A sheet of alpha-SnSe [Pnma] (1 layer) was studied in HSE, where its EA equals 3.13 eV. Measurements on SnSe (orthorhombic (GeS-type, Pnma)) find an electron affinity of 4.03 eV ((100) face, photoemission plus optical absorption).
Within HSE, AgNi2Pd3V6 [C2/m, monoclinic] is found to have a calculated bandgap of 0.00 eV.